Simulation summary

AgSnBi in R-3m, neutral Ag-on-Sn antisite, 24-atom cell | r²SCAN | average nearest-neighbor outward relaxation at the defect site -0.095 Å | maximum host-atom displacement 0.170 Å
rhombohedral BaCa2LaAg4 in R-3m, neutral Ca(La), 32-atom supercell, referenced to the pure elements | MACE-MPA-0 (machine-learned potential) | energy of formation 0.07 eV
cubic TiAl3Ir4Co16 in P-43m | r²SCAN (remark: doubtful) | calculated density 10.58 g/cm^3 | average nearest-neighbor distance 2.451 Å | lattice parameter along the a axis 6.610 Å | mean nearest-neighbour (NN) distance of titanium for a coordination number of 16 2.772 Å | mean nearest-neighbour (NN) distance of aluminum for a coordination number of 16 2.768 Å
monoclinic Sr3Au4Cu2 in C2/m, Ag(Cu), on 1 of 6 sublattice sites | HSE | near-Fermi-level density of states (DOS, window half-width ≈ 0.4 eV) 0.326 states/eV per atom
tetragonal Zr5Fe4Rh in P4/mmm, (1 0 1) face, thickness t = 6.2 Å | GGA-PBEsol | near-Fermi-level density of states (DOS, window half-width ≈ 0.2 eV) 1.058 states/eV per atom | electron spin polarization in an energy window around E_F -15.93 % | max. atomic spin moment m_s 2.265 Bohr magnetons
monoclinic MgLa2HfO6 in P2_1/c | PBEsol+SOC | computed maximum gap around the Fermi energy 4.429 eV | computed energy separation between the highest filled and lowest empty states 4.429 eV
orthorhombic SiS in Cmc2_1, 2D sheet, layer count 1 | HISS (remark: doubtful: this k-mesh is coarse for a metal) | ionization potential (IP) 5.87 eV
hexagonal Ti4In3 in P6_3/m, (10-10) face, thickness t = 13.8 Å | HSE (remark: doubtful: it includes the strain energy of another functional's geometry) | γ_surf 1.82 J m⁻²
monoclinic NiAuSn4 in P2_1/c, (0 1 0) face, thickness t = 12.7 Å | HSE | workfunction 4.43 eV
orthorhombic InAlS2 in Ima2, (0 1 0) face, thickness t = 4.5 Å | r²SCAN | conduction band minimum below the vacuum level 3.39 eV
chalcopyrite ZnSnAs2, Ag(Zn), on 1 of 8 sublattice sites | HSE (remark: doubtful: it includes the strain energy of another functional's geometry) | energy of substitution 1.63 eV
BaZrO3 in R-3c, (10-10) surface, 3.4 Å film | HSE | computed minimum direct band gap 4.955 eV; vs lab value: bulk BaZrO3 (cubic perovskite, Pm-3m): smallest direct gap = 4.89 eV (UV-visible transmittance)